Compound  Symmetry  Case  Method  Average volume per atom [A^3/atom]  experiment
CdSnTeO<sub>6</sub>  No. 149  -  HSE  12  -
orthorhombic InS  -  -  r²SCAN+rVV10  24  volume 23.29 Å³/atom (diffraction)
CaZrF<sub>6</sub>  No. 84  spin polarisation off  r²SCAN  13  -
Hg<sub>3</sub>Sb<sub>2</sub>F<sub>12</sub>  No. 5  -  r²SCAN+D4  18  -
Ba<sub>3</sub>SbF<sub>4</sub>  No. 164  -  r²SCAN+rVV10  25  -
YHTe  No. 187  -  r²SCAN+rVV10  19  -
OsS<sub>2</sub>  No. 58  -  r²SCAN  16  OsS2 (Pa-3): volume 14.79 Å³/atom (diffraction)
NaAg<sub>2</sub>SbO<sub>4</sub>  No. 13  -  r²SCAN  13  -
Na<sub>2</sub>Ge<sub>2</sub>O<sub>5</sub>  No. 14  -  r²SCAN  14  -
Tl<sub>3</sub>SbS<sub>3</sub>  No. 160  -  GGA-PBE  30  -
ThSbTe  No. 71  -  GGA-PBE  32  -
LiPdBi  F-43m  -  r²SCAN+rVV10  21  -
Na<sub>2</sub>(NO<sub>3</sub>)(OH)  No. 1  -  r²SCAN+rVV10  12  -
SrYSn<sub>6</sub>  No. 123  -  GGA-PBE  28  -
Ca<sub>8</sub>Si<sub>19</sub>O<sub>40</sub>F<sub>12</sub>  No. 1  -  GGA-PBEsol  14  -
SbPTe3  R3m  -  r²SCAN+rVV10  29  -